When Cu (Fm-3m) at ambient pressure is measured, the volume is 11.60 Å³/atom (diffraction).
Q: What does PBEsol give for Cu (space group Fm-3m) (at 7.5 GPa)?
A: The atomic volume is 11 Å³/atom.

Q: What does PBEsol give for Ni3AuCu2Sn2 (space group Pm) (-1.2% biaxial strain in the (001) plane)?
A: The atomic volume is 14 Å³/atom.

Task: estimate the PW91 result for AuAg2Sn intermetallic (space group P-6m2).
Answer: atomic volume 23 Å³/atom

Q: What does rev-vdW-DF2 give for Au2PdIn intermetallic (space group Pmmm)?
A: The atomic volume is 18 Å³/atom.

As measured, WN (P-6m2) has a volume of 10.23 Å³/atom (diffraction).
Q: What does MACE-MPA-0 (machine-learned potential) give for δ-WN?
A: The atomic volume is 10 Å³/atom.

Task: estimate the PBE result for Ag1 Br1 I1 Na1 (space group R3m).
Answer: atomic volume 29 Å³/atom

Q: What does EAM (force field) give for Fe2PtNi9 intermetallic (space group P4/mmm) (+3% biaxial strain in the (100) plane)?
A: The atomic volume is 11 Å³/atom.

Q: What does PET-OMat-S (machine-learned potential) give for ordered Ge0.25Si0.75O2 (space group C2/m) (+0.8% biaxial strain in the (001) plane)?
A: The atomic volume is 9 Å³/atom.

Q: What does PBE give for NiAl3 intermetallic (space group I4/mmm)?
A: The atomic volume is 14 Å³/atom.

Q: What does PBE give for HfTi3O8 (space group Cm) (-2.25% biaxial strain in the (001) plane)?
A: The atomic volume is 13 Å³/atom.

Q: What does PBEsol give for titanium platinum silicide (TiPtSi) (space group Pnma)?
A: The atomic volume is 15 Å³/atom.

Q: What does PBEsol give for AgIn intermetallic (space group P-6m2)?
A: The atomic volume is 20 Å³/atom.

As measured, unstrained Cs2SrV4O12 (P4/mmm) has a volume of 18.41 Å³/atom (diffraction).
Q: What does MACE-MPA-0+D3(BJ) (machine-learned potential) give for cesium strontium vanadium oxide (Cs2SrV4O12) (space group P4/mmm) (-3% uniaxial strain along [001])?
A: The atomic volume is 19 Å³/atom.

Task: estimate the rSCAN result for SnSiGe2 (space group P-4m2) (-3% uniaxial strain along [100]).
Answer: atomic volume 24 Å³/atom

Q: What does PBE give for V6Pt7Ga16 intermetallic (space group Fm-3m)?
A: The atomic volume is 16 Å³/atom.

Experiment gives unstrained Te (P3221) a volume of 33.77 Å³/atom (diffraction).
Q: What does PBE+D3(BJ) give for trigonal Te (-2.25% biaxial strain in the (0001) plane)?
A: The atomic volume is 31 Å³/atom.